Crystal & Symmetry & Functional & Average volume per atom [A^3/atom] & expt. \\
\hline
UNa$_{2}$P$_{2}$ & P-3m1 & r2SCAN & 23.4 & - \\
HfHg & P4/mmm & r2SCAN+rVV10 & 20.4 & - \\
CaSO$_{4}$ & I4$_{1}$/a & r2SCAN & 11.4 & CaSO4 (Cmcm): volume 12.73 Å³/atom (diffraction) \\
tetragonal YLiO$_{2}$ & I4$_{1}$/amd & rev-vdW-DF2 & 12.8 & YLiO2 (P21/c): volume 12.87 Å³/atom (diffraction) \\